Computed values

According to MACE-MPA-0 (machine-learned potential), ordered In₀.₄Ga₀.₄Al₀.₂P (space group No. 160) has a shear modulus (Hill average) of 36.58 GPa, a Young's modulus (Hill average) of 94.61 GPa, an elastic constant C11 of 130.5 GPa, an elastic constant C12 of 53.26 GPa, an elastic constant C13 of 44.23 GPa and an elastic constant C33 of 142.2 GPa.

According to MACE-MPA-0 (machine-learned potential), Ag3 Mn2 Ni3 (space group No. 115) has a shear modulus (Hill average) of 43.87 GPa, a Young's modulus (Hill average) of 117.6 GPa, an elastic constant C11 of 146.0 GPa, an elastic constant C12 of 116.9 GPa, an elastic constant C13 of 103.0 GPa and an elastic constant C33 of 168.8 GPa.

According to PET-OMat-S (machine-learned potential), C2 Ca1 Hf1 Ni2 (space group No. 115) has a shear modulus (Hill average) of 47.42 GPa, a Young's modulus (Hill average) of 126.4 GPa, an elastic constant C11 of 294.5 GPa, an elastic constant C12 of 78.80 GPa, an elastic constant C13 of 55.51 GPa and an elastic constant C33 of 195.7 GPa.

According to DFT (PBEsol), Lu4As3P (space group Pm-3m) (remark: doubtful) has a shear modulus (Hill average) of 65.84 GPa, a Young's modulus (Hill average) of 158.7 GPa, an elastic constant C11 of 226.1 GPa, an elastic constant C12 of 21.50 GPa, an elastic constant C44 of 48.65 GPa and a Poisson's ratio (Hill average) of 0.205.

In experiments on CdTe (F-43m), the Young's modulus is 38.1 GPa (literature aggregate value). In experiments on unstrained CdTe (F-43m), the shear modulus is 14 GPa (polycrystal, 298 K) and the C11 is 53.5 GPa (300 K). In experiments on unstrained CdTe (zincblende, F-43m), the C12 is 36.81 GPa (298 K), the C44 is 19.94 GPa (298 K) and the Poisson's ratio is 0.41. According to PET-OMat-S (machine-learned potential), zincblende cadmium telluride (on the lattice of HgTe) has a shear modulus (Hill average) of 12.79 GPa, a Young's modulus (Hill average) of 33.73 GPa, an elastic constant C11 of 41.31 GPa, an elastic constant C12 of 25.97 GPa, an elastic constant C44 of 18.01 GPa and a Poisson's ratio (Hill average) of 0.319.

According to DFT (PBE), N8 Si3 Zr3 (space group No. 146) has a shear modulus (Hill average) of 56.39 GPa, a Young's modulus (Hill average) of 150.3 GPa, an elastic constant C11 of 200.8 GPa, an elastic constant C12 of 117.3 GPa and an elastic constant C13 of 95.51 GPa.

According to DFT (PBEsol), BaTi2SnO6 (space group Fm-3m) has a shear modulus (Hill average) of 105.0 GPa, a Young's modulus (Hill average) of 264.8 GPa, an elastic constant C11 of 314.9 GPa, an elastic constant C12 of 120.0 GPa and an elastic constant C44 of 110.3 GPa.

At the DFT (PBE) level, GaAlAsSb (space group Pmm2) shows a shear modulus (Hill average) of 33.24 GPa and a Young's modulus (Hill average) of 82.72 GPa.

Measurements on NbN (hexagonal epsilon, P63/mmc) find a shear modulus of 201 GPa (ceramic, 300 K, ultrasonic measurements) and a Young's modulus of 510 GPa (ceramic, 300 K, ultrasonic measurements). At the MACE-MPA-0 (machine-learned potential) level, NbN (niobium nitride) (space group No. 109) shows a shear modulus (Hill average) of 161.8 GPa, a Young's modulus (Hill average) of 421.3 GPa, an elastic constant C11 of 646.1 GPa, an elastic constant C12 of 225.6 GPa, an elastic constant C13 of 218.8 GPa and an elastic constant C33 of 578.5 GPa.

According to SevenNet-0 (machine-learned potential), Ti3Pt3GeSi2 (space group P-6) has a shear modulus (Hill average) of 30.75 GPa, a Young's modulus (Hill average) of 87.01 GPa, an elastic constant C11 of 236.2 GPa, an elastic constant C12 of 162.6 GPa, an elastic constant C13 of 143.5 GPa and an elastic constant C33 of 187.4 GPa.

At the MACE-MPA-0 (machine-learned potential) level, ordered Ta₀.₅Nb₀.₅Fe₂In (space group No. 166) shows a shear modulus (Hill average) of 77.01 GPa, a Young's modulus (Hill average) of 200.3 GPa, an elastic constant C11 of 284.2 GPa, an elastic constant C12 of 117.4 GPa, an elastic constant C13 of 101.0 GPa and an elastic constant C33 of 299.0 GPa.

According to PET-OMat-S (machine-learned potential), ordered GaP₀.₂As₀.₂Sb₀.₆ (space group No. 160) has a shear modulus (Hill average) of 30.94 GPa, a Young's modulus (Hill average) of 77.14 GPa, an elastic constant C11 of 96.23 GPa, an elastic constant C12 of 31.20 GPa, an elastic constant C13 of 23.74 GPa and an elastic constant C33 of 107.1 GPa.

According to PET-OMAD-S (machine-learned potential), CaSi₂ (calcium disilicide) (space group No. 213) has a shear modulus (Hill average) of 13.41 GPa, a Young's modulus (Hill average) of 37.63 GPa, an elastic constant C11 of 71.82 GPa, an elastic constant C12 of 61.18 GPa, an elastic constant C44 of 24.43 GPa and a Poisson's ratio (Hill average) of 0.403.

According to SevenNet-l3i5 (machine-learned potential), ordered Mg₀.₂₅Cd₀.₅Zn₀.₂₅S (space group No. 156) has a shear modulus (Hill average) of 17.83 GPa, a Young's modulus (Hill average) of 48.36 GPa, an elastic constant C11 of 78.73 GPa, an elastic constant C12 of 45.27 GPa, an elastic constant C13 of 39.45 GPa and an elastic constant C33 of 98.26 GPa.

According to MACE-MPA-0 (machine-learned potential), ordered Sn₀.₅Ge₁.₅SiN₄ (space group No. 6) has a shear modulus (Hill average) of 66.94 GPa, a Young's modulus (Hill average) of 174.5 GPa, a Poisson's ratio (Hill average) of 0.303, a Vickers hardness (empirical estimate) of 10.11 GPa, a longitudinal speed of sound in a polycrystal of 7.066 km/s and a transverse speed of sound in a polycrystal of 3.753 km/s.

According to MACE-MPA-0 (machine-learned potential), Hf1 N6 Ti2 Zr3 (space group No. 38) has a shear modulus (Hill average) of 128.2 GPa, a Young's modulus (Hill average) of 331.1 GPa, a Poisson's ratio (Hill average) of 0.292, a longitudinal speed of sound in a polycrystal of 7.543 km/s, a transverse speed of sound in a polycrystal of 4.090 km/s and an elastic Debye temperature of 603.5 K.

At the EAM (force field) level, Co1 Cu2 Pt2 (space group No. 160) shows a shear modulus (Hill average) of 49.78 GPa, a Young's modulus (Hill average) of 136.5 GPa, an elastic constant C11 of 274.6 GPa, an elastic constant C12 of 153.3 GPa, an elastic constant C13 of 118.9 GPa and an elastic constant C33 of 263.9 GPa.

According to DFT (PBEsol), ordered Ga₀.₅Al₀.₅P (space group No. 156) has a shear modulus (Hill average) of 47.80 GPa, a Young's modulus (Hill average) of 120.9 GPa, an elastic constant C11 of 155.8 GPa, an elastic constant C12 of 57.01 GPa and an elastic constant C13 of 40.99 GPa.

At the DFT (PBEsol) level, CdZnS2 (space group P3m1) shows a shear modulus (Hill average) of 23.17 GPa, a Young's modulus (Hill average) of 62.39 GPa, an elastic constant C11 of 95.31 GPa, an elastic constant C12 of 51.69 GPa and an elastic constant C13 of 47.41 GPa.

At the PET-OMat-S (machine-learned potential) level, ordered Sn₀.₃₇₅Si₀.₆₂₅ (space group No. 25) shows a shear modulus (Hill average) of 34.40 GPa, a Young's modulus (Hill average) of 86.57 GPa, a Poisson's ratio (Hill average) of 0.258, a Vickers hardness (empirical estimate) of 5.194 GPa, a longitudinal speed of sound in a polycrystal of 5.126 km/s and a transverse speed of sound in a polycrystal of 2.927 km/s.

According to Stillinger-Weber (force field), ordered Hg₀.₅Zn₀.₅S₀.₇₅Te₀.₂₅ (space group No. 156) has a shear modulus (Hill average) of 25.11 GPa, a Young's modulus (Hill average) of 68.60 GPa, an elastic constant C11 of 127.8 GPa, an elastic constant C12 of 71.82 GPa, an elastic constant C13 of 64.99 GPa and an elastic constant C33 of 112.3 GPa.

At the DFT (PBE) level, Cs1 F6 In1 Pb2 (space group No. 146) shows a shear modulus (Hill average) of 9.04 GPa, a Young's modulus (Hill average) of 23.63 GPa, an elastic constant C11 of 40.12 GPa, an elastic constant C12 of 24.23 GPa and an elastic constant C13 of 13.00 GPa.

According to MACE-MPA-0 (machine-learned potential), As1 In3 P2 (space group No. 44) has a shear modulus (Hill average) of 26.14 GPa, a Young's modulus (Hill average) of 69.02 GPa, a Poisson's ratio (Hill average) of 0.320, a Vickers hardness (empirical estimate) of 3.948 GPa, a longitudinal speed of sound in a polycrystal of 4.521 km/s and a transverse speed of sound in a polycrystal of 2.326 km/s.

At the SevenNet-l3i5 (machine-learned potential) level, ordered Ta₀.₇₅Nb₀.₂₅ (space group No. 225) shows a shear modulus (Hill average) of 16.58 GPa, a Young's modulus (Hill average) of 48.33 GPa, an elastic constant C11 of 231.4 GPa, an elastic constant C12 of 170.5 GPa, an elastic constant C44 of 10.76 GPa and a Poisson's ratio (Hill average) of 0.458.

According to PET-OMAD-S+D3(BJ) (machine-learned potential), ordered Hg₀.₅Zn₀.₅S (space group No. 164) has a shear modulus (Hill average) of 13.89 GPa, a Young's modulus (Hill average) of 38.65 GPa and a Poisson's ratio (Hill average) of 0.391.

Experimentally, WTe2 (Pmn21) has a Young's modulus of 149.1 GPa (monolayer). According to optB88-vdW, 2H-tungsten ditelluride has a shear modulus (Hill average) of 24.80 GPa, a Young's modulus (Hill average) of 61.27 GPa, an elastic constant C11 of 125.4 GPa, an elastic constant C12 of 32.20 GPa and an elastic constant C13 of 11.49 GPa.

According to PBE+D3(BJ), ordered In₀.₅Ga₀.₅Se (space group No. 187) has a shear modulus (Hill average) of 16.67 GPa, a Young's modulus (Hill average) of 41.97 GPa, an elastic constant C11 of 75.31 GPa, an elastic constant C12 of 21.97 GPa and an elastic constant C13 of 11.12 GPa.

Experimentally, Sn (Fd-3m) has a C11 of 69 GPa (cubic, single crystal), a C12 of 29 GPa (diamond) and a C44 of 36.2 GPa (gray tin). Experimentally, Sn (I41/amd) has a shear modulus of 20 GPa, a Young's modulus of 54.3 GPa (polycrystal, 291 K, cast, static or longitudinal vibrations) and a Poisson's ratio of 0.34 (298 K). According to GFN1-xTB (tight binding), gray tin (tin) has a shear modulus (Hill average) of 17.62 GPa, a Young's modulus (Hill average) of 48.07 GPa, an elastic constant C11 of 74.48 GPa, an elastic constant C12 of 50.95 GPa, an elastic constant C44 of 23.10 GPa and a Poisson's ratio (Hill average) of 0.364.

According to SevenNet-l3i5 (machine-learned potential), Fe1 Na1 O6 Y2 (space group No. 148) has a shear modulus (Hill average) of 22.29 GPa, a Young's modulus (Hill average) of 60.47 GPa, an elastic constant C11 of 162.7 GPa, an elastic constant C12 of 72.06 GPa, an elastic constant C13 of 19.15 GPa and an elastic constant C33 of 113.2 GPa.

According to EAM (force field), Co1 Fe1 Pt2 (space group No. 119) has a shear modulus (Hill average) of 57.95 GPa, a Young's modulus (Hill average) of 160.4 GPa, an elastic constant C11 of 284.6 GPa, an elastic constant C12 of 210.7 GPa, an elastic constant C13 of 210.7 GPa and an elastic constant C33 of 247.3 GPa.

Experimentally, InN (P63mc) has a C12 of 104 GPa (wurtzite, 300 K). Experimentally, InN (P63mc) has a C11 of 225 GPa (film, grazing-incidence inelastic x-ray scattering), a C13 of 108 GPa (film, grazing-incidence inelastic x-ray scattering) and a C33 of 265 GPa (film, grazing-incidence inelastic x-ray scattering). According to PET-OMAD-S (machine-learned potential), wurtzite indium nitride has a shear modulus (Hill average) of 49.13 GPa, a Young's modulus (Hill average) of 130.8 GPa, an elastic constant C11 of 199.4 GPa, an elastic constant C12 of 102.0 GPa, an elastic constant C13 of 86.89 GPa and an elastic constant C33 of 213.5 GPa.

At the DFT (PBEsol) level, As1 Ca3 F3 (space group No. 221) shows a shear modulus (Hill average) of 32.58 GPa, a Young's modulus (Hill average) of 79.46 GPa, an elastic constant C11 of 109.8 GPa, an elastic constant C12 of 15.93 GPa and an elastic constant C44 of 25.42 GPa.